chalcopyrite CdGeAs2 by vdW-DF2 => bulk modulus B0 40 GPa [experiment: bulk modulus 70 GPa]
α-As2Te3 by r2SCAN+rVV10, Reuss's bound at 300 K => bulk modulus B0 22 GPa [experiment: bulk modulus 24 GPa (powder, high-pressure X-ray diffraction)]
K2Ca(CO3)2 (R-3m) by revPBE+D3 => bulk modulus B0 45 GPa [experiment: bulk modulus 48.8 GPa (single crystal, 298 K, single-crystal synchrotron XRD in helium to 6 GPa)]
hcp Cd (P63/mmc) by B3LYP, Reuss's bound, as under hydrostatic pressure => bulk modulus B0 28 GPa [experiment: bulk modulus 48 GPa (polycrystal)]
rock-salt RbI (Fm-3m) by PBE0 => bulk modulus B0 10 GPa [experiment: bulk modulus 10.6 GPa (rocksalt, 293 K)]
Sn4Ni3 (C2/m) by r2SCAN+rVV10 => bulk modulus B0 118 GPa
alpha-CsCl by vdW-DF2 => bulk modulus B0 18 GPa [experiment: bulk modulus 18.09 GPa (CsCl type, single crystal, 298 K, adiabatic, ultrasonic pulse)]
3R-CrCuO2 by MS2, Reuss's bound, as under hydrostatic pressure => bulk modulus B0 156 GPa [experiment: bulk modulus 156 GPa (delafossite, powder, 298 K, 3rd-order Birch-Murnaghan fit, high-pressure XRD)]
cubic SnBaO3 (Pm-3m) by LAK => bulk modulus B0 156 GPa [experiment: bulk modulus 145.87 GPa (ceramic, 298 K, 95% dense, derived from measured E and G)]
calcite-type CdCO3 by r2SCAN+D3 => bulk modulus B0 110 GPa [experiment: bulk modulus 98 GPa (powder, 295 K, X-ray P-V data to 7.3 GPa)]
NaCl-type NaI by vdW-DF-cx => bulk modulus B0 16 GPa [experiment: bulk modulus 15.1 GPa (rocksalt, 293 K)]
Li2GeO3 (Cmc21) by r2SCAN+rVV10 => bulk modulus B0 79 GPa
modified-fluorite RuO2 by revPBE+D3 => bulk modulus B0 286 GPa [experiment: bulk modulus 399 GPa (cubic Pa-3)]
CdSiP2 (I-42d) by RPBE => bulk modulus B0 69 GPa [experiment: bulk modulus 97 GPa (chalcopyrite)]
AlTa4C3 (P63/mmc) by HSE06+D3 => bulk modulus B0 278 GPa [experiment: bulk modulus 261 GPa (powder, anvil cell compression)]
zircon-type HoPO4 by r2SCAN => bulk modulus B0 157 GPa [experiment: bulk modulus 152 GPa (zircon, single crystal, 300 K, high-pressure single-crystal XRD)]
monoclinic WZnO4 by revPBE+D3 => bulk modulus B0 142 GPa [experiment: bulk modulus 145 GPa (wolframite)]
TbB4 (P4/mbm) by r2SCAN0 => bulk modulus B0 192 GPa [experiment: bulk modulus 176.1 GPa (powder, 295 K, diamond-cell XRD to 10 GPa)]
AlSrLiF6 (LiSAF) by MS2 => bulk modulus B0 67 GPa
scheelite-type MoBaO4 by PBE0 => bulk modulus B0 60 GPa [experiment: bulk modulus 56 GPa (scheelite, high-pressure synchrotron powder X-ray diffraction)]
MnCsBr3 (P63/mmc) by r2SCAN+D3 => bulk modulus B0 17 GPa
orthorhombic perovskite ScNdO3 by PBE => bulk modulus B0 158 GPa
tellurantimony (Sb2Te3) by r2SCAN0, Reuss's bound, as under hydrostatic pressure => bulk modulus B0 16 GPa [experiment: bulk modulus 36.1 GPa (alpha, rhombohedral, powder, equation of state from earlier experiments)]
fcc Pb by HSEsol => bulk modulus B0 51 GPa [experiment: bulk modulus 41 GPa (approximate value)]
rock-salt EuTe by r2SCAN+rVV10 => bulk modulus B0 38 GPa [experiment: bulk modulus 40 GPa (high-pressure compression)]
spodumene (AlLiSi2O6) by r2SCANh => bulk modulus B0 150 GPa [experiment: bulk modulus 123.5 GPa (spodumene, single crystal, 298 K, adiabatic)]
β-HfB2O5 by r2SCANh => bulk modulus B0 246 GPa [experiment: bulk modulus 223 GPa (single crystal, synchrotron single-crystal X-ray diffraction in a diamond anvil cell)]
chalcopyrite GaAgS2 by vdW-DF3-opt2 => bulk modulus B0 66 GPa [experiment: bulk modulus 60 GPa (isothermal, static compression)]
CsCl-type TlCl by LDA => bulk modulus B0 38 GPa [experiment: bulk modulus 23.5 GPa]
alpha-NbO2 (I41/a) by BLYP => bulk modulus B0 198 GPa [experiment: bulk modulus 236 GPa (distorted rutile (alpha), single crystal, ultrasonic measurements)]
orthorhombic ZrCaO3 (Pnma) by PET-OMAD, Reuss's bound at 300 K, on a structure that the potential relaxed and DFT didn't => bulk modulus B0 147 GPa [experiment: bulk modulus 154 GPa (high-pressure diffraction)]
skutterudite RhSb3 by PBEsol => bulk modulus B0 101 GPa [experiment: bulk modulus 95 GPa (skutterudite, powder, 298 K, Birch fit below 10 GPa, B0' fixed at 6, high-pressure XRD)]